DFT results

r2SCAN gives lanthanum titanium trioxide [P3m1] (constrained to the LaScO3 lattice) a DOS(EF) of 0.411 states/eV per atom, a spin polarization ratio near the Fermi energy of 100 % and a maximum local spin moment of 0.703 μB. Experiment gives unstrained LaTiO3 (orthorhombically distorted perovskite, Pnma) an ordered moment of 0.46 μB (for Ti, neutron scattering).
r2SCAN predicts that SnSiGe2 [P3m1] has a DOS(EF) of 0.029 states/eV per atom.
PBEsol predicts that Mo2Co3Ni3 intermetallic [Pmmm] has a DOS(EF) of 1.202 states/eV per atom.
PBE predicts that titanium nickel silicide (Ti3NiSi4) [Pm] has a DOS(EF) of 0.481 states/eV per atom.
PBEsol gives zinc iron oxide (ZnFeO2) [P4/mmm] a DOS(EF) of 0.571 states/eV per atom, an average Fermi velocity of 2.221 10⁵ m/s, a spin polarization ratio near the Fermi energy of -97.73 % and a maximum local spin moment of 3.416 μB.
LDA predicts that CuCoPtNi intermetallic [Pmmm] (+1.5% biaxial strain parallel to (100)) has a DOS(EF) of 1.482 states/eV per atom, an average Fermi velocity of 2.384 10⁵ m/s, a spin polarization ratio near the Fermi energy of -64.72 %, a maximum local spin moment of 1.674 μB, an E_strained − E_unstrained of 3.912 meV atom⁻¹ and a mean in-plane stress (negative in compression) of 3.469 GPa.
r²SCAN+SOC gives Si2GeC [P63mc] (+4.5% biaxial strain in the (0001) plane) a DOS(EF) of 0.107 states/eV per atom.
PBEsol gives titanium niobium selenide (TiNbSe4) [Cmmm] a DOS(EF) of 0.513 states/eV per atom.
r2SCAN gives CoCuAl intermetallic [P3m1] a DOS(EF) of 0.381 states/eV per atom, an average Fermi velocity of 4.956 10⁵ m/s, a spin polarization ratio near the Fermi energy of -4.81 % and a maximum local spin moment of 1.479 μB.
PBEsol predicts that ScAg4 intermetallic [I4/m] (at p = 6 GPa) has a DOS(EF) of 0.334 states/eV per atom.
vdW-DF-cx gives tungsten rhenium oxide (WReO6) [P4/mmm] a DOS(EF) of 0.164 states/eV per atom.
r2SCAN predicts that praseodymium zinc titanium oxide (Pr2ZnTiO6) [Fm-3m] has a DOS(EF) of 2.151 states/eV per atom, a spin polarization ratio near the Fermi energy of 100 % and a maximum local spin moment of 1.978 μB.
PBE predicts that aluminium [Fm-3m] has a DOS(EF) of 0.423 states/eV per atom.
RPBE gives cesium gold selenide (CsAu4Se3) [P4/mmm] a DOS(EF) of 0.361 states/eV per atom.
PBE gives niobium germanium carbide [P3m1] a DOS(EF) of 0.748 states/eV per atom and an average Fermi velocity of 2.528 10⁵ m/s.
GFN1-xTB (tight binding) predicts that Si4Ge3C [P-43m] has a DOS(EF) of 0.104 states/eV per atom.
LDA predicts that IrPd3 intermetallic [P-6m2] (at p = 6 GPa) has a DOS(EF) of 1.720 states/eV per atom.
PBE predicts that LaYPt4Ga4 [P4mm] (+1% biaxial strain in the (001) plane) (remark: doubtful) has a DOS(EF) of 0.632 states/eV per atom.
PBE gives barium strontium ruthenium oxide (BaSrRu2O6) [Amm2] (remark: doubtful) a DOS(EF) of 0.642 states/eV per atom, a spin polarization ratio near the Fermi energy of -11.65 % and a maximum local spin moment of 0.254 μB.
PBE predicts that barium monogermanide [Cmcm] (-2% axial strain in the [001] direction) has a DOS(EF) of 0.377 states/eV per atom and a uniaxial normal stress (compression negative) of -0.964 GPa.
LDA (VWN) predicts that fcc platinum has a DOS(EF) of 1.932 states/eV per atom and an average Fermi velocity of 4.201 10⁵ m/s.
PBEsol gives Ti3Sn intermetallic [Pm-3m] a DOS(EF) of 1.224 states/eV per atom and an average Fermi velocity of 2.036 10⁵ m/s.
PBE gives tantalum niobium carbide (TaNbC) [P3m1] a DOS(EF) of 0.251 states/eV per atom.
PBE gives WN [P63/mmc] a DOS(EF) of 0.305 states/eV per atom.